Calculated properties

NaSe2F2 (No. 12) by WC -> DOS within ~0.2 eV of EF 0.090 states/eV per atom
WScBe2S3O3 (No. 1) by r2SCAN meta-GGA (remark: doubtful: a missing or small moment may come from starting with too little spin, or none) -> DOS within ~0.2 eV of EF 0.422 states/eV per atom
PdRuSc2 (No. 123) by WC -> DOS within ~0.2 eV of EF 0.308 states/eV per atom
Ga5IrLa (No. 123) by DFT (PBEsol) -> DOS within ~0.2 eV of EF 0.314 states/eV per atom, Voigt–Reuss–Hill shear modulus 57.47 GPa, E_VRH 143.8 GPa, second-order elastic constant C11 187.8 GPa, second-order elastic constant C12 38.45 GPa, second-order elastic constant C13 60.12 GPa
NiCo2Al (No. 123) by r²SCAN+SOC -> DOS within ~0.2 eV of EF 0.656 states/eV per atom, largest atomic spin magnetic moment 1.653 Bohr magnetons, maximum absolute local orbital moment 0.067 Bohr magnetons
RhIr2Mg6 (No. 164) by r2SCAN meta-GGA -> DOS within ~0.2 eV of EF 0.320 states/eV per atom
β-elemental tin, ε_[100] = -2.4%, uniaxial by DFT (PBEsol) -> DOS within ~0.2 eV of EF 0.469 states/eV per atom, Fermi velocity averaged over the Fermi surface 12.88 10⁵ m/s, direction-averaged ωp 9.233 eV, ρ0λ averaged over transport directions 8.260 10⁻¹⁶ Ω m², uniaxial stress (tension positive) 0.158 GPa
Pd5ZnTa4 (No. 65) by DFT-LDA -> DOS within ~0.2 eV of EF 0.796 states/eV per atom
Mo2Ta (No. 65) by DFT (PBEsol) -> DOS within ~0.2 eV of EF 0.492 states/eV per atom, direction-averaged ωp 7.565 eV, ρ0λ averaged over transport directions 7.542 10⁻¹⁶ Ω m²
Co2Si2Ge (No. 164), constrained to the Co2Ga2Ge lattice by HSE12 -> DOS within ~0.2 eV of EF 0.238 states/eV per atom
Si2GeSn (P3m1), -3% biaxial strain in the (10-10) plane by HSE06 hybrid DFT -> DOS within ~0.2 eV of EF 0.082 states/eV per atom
L21 Co2TiGe, +1% (110) biaxial strain by DFT (PBEsol) -> DOS within ~0.2 eV of EF 0.406 states/eV per atom, Fermi velocity averaged over the Fermi surface 2.569 10⁵ m/s, spin polarization around the Fermi energy 27.39 %, largest atomic spin magnetic moment 1.017 Bohr magnetons, energy difference ΔE with respect to the unstrained lattice 2.704 meV atom⁻¹, mean biaxial stress (tension positive) 3.590 GPa
Sc3AsS2 (No. 71) by revTPSS -> DOS within ~0.2 eV of EF 0.441 states/eV per atom
Ru2Pt3 (R-3m), +1.6% biaxial strain in the (0001) plane by BEEF-vdW -> DOS within ~0.2 eV of EF 1.212 states/eV per atom, energy difference ΔE with respect to the unstrained lattice 11.78 meV atom⁻¹, mean biaxial stress (tension positive) 7.407 GPa
ZnPdLaCa (No. 38) by DFT (PBEsol) -> DOS within ~0.2 eV of EF 0.755 states/eV per atom, Fermi velocity averaged over the Fermi surface 3.303 10⁵ m/s, Voigt–Reuss–Hill shear modulus 16.68 GPa, E_VRH 45.18 GPa, direction-averaged ωp 3.203 eV, ρ0λ averaged over transport directions 18.28 10⁻¹⁶ Ω m²
Ga2Al2PBi3 (No. 160) by DFT (PBEsol) -> DOS within ~0.2 eV of EF 0.095 states/eV per atom
HfAuAl (P-6m2) by DFT (PBEsol) -> DOS within ~0.2 eV of EF 0.515 states/eV per atom, Fermi velocity averaged over the Fermi surface 4.845 10⁵ m/s, Voigt–Reuss–Hill shear modulus 72.33 GPa, E_VRH 186.2 GPa, second-order elastic constant C11 266.3 GPa, second-order elastic constant C12 111.7 GPa
ThCr2Si2-type Co2LaP2, at a pressure of 6 GPa by HSE06 hybrid DFT -> DOS within ~0.2 eV of EF 0.408 states/eV per atom, spin polarization around the Fermi energy 12.73 %, largest atomic spin magnetic moment 0.888 Bohr magnetons; vs lab value: Co2LaP2 (I4/mmm): ordered moment 0.44 μB (for Co, by neutron diffraction, on a polycrystal)
Co5AlTa2 (No. 21) by PBEsol+SOC -> DOS within ~0.2 eV of EF 0.962 states/eV per atom, largest atomic spin magnetic moment 0.920 Bohr magnetons, maximum absolute local orbital moment 0.059 Bohr magnetons
ZrTa2C (Cmmm), +2% biaxial strain in the (001) plane, other dimensions held by HISS -> DOS within ~0.2 eV of EF 0.471 states/eV per atom, Fermi velocity averaged over the Fermi surface 4.661 10⁵ m/s, energy difference ΔE with respect to the unstrained lattice 20.41 meV atom⁻¹, mean biaxial stress (tension positive) 9.481 GPa
CoTi3 (No. 71), shear strain of +4.5% between the [100] and [001] directions by r2SCAN meta-GGA -> DOS within ~0.2 eV of EF 1.091 states/eV per atom, Fermi velocity averaged over the Fermi surface 2.544 10⁵ m/s, energy difference ΔE with respect to the unstrained lattice 6.294 meV atom⁻¹, shear stress 3.006 GPa
TaScC2 (No. 160) by DFT (PBEsol) -> DOS within ~0.2 eV of EF 0.344 states/eV per atom, Fermi velocity averaged over the Fermi surface 2.293 10⁵ m/s, direction-averaged ωp 1.573 eV, basal-plane Drude plasma energy ħω_p 1.530 eV, unscreened plasma frequency along c 1.655 eV, ρ0λ averaged over transport directions 33.52 10⁻¹⁶ Ω m²
A15 PtMo3 (No. 223) by DFT (PBEsol) -> DOS within ~0.2 eV of EF 1.023 states/eV per atom
Ti2Co2Ag (Immm) by DFT (PBEsol) -> DOS within ~0.2 eV of EF 1.018 states/eV per atom, spin polarization around the Fermi energy -8.93 %, Voigt–Reuss–Hill shear modulus 31.24 GPa, E_VRH 88.02 GPa, largest atomic spin magnetic moment 0.367 Bohr magnetons, Voigt-Reuss-Hill Poisson ratio ν_VRH 0.409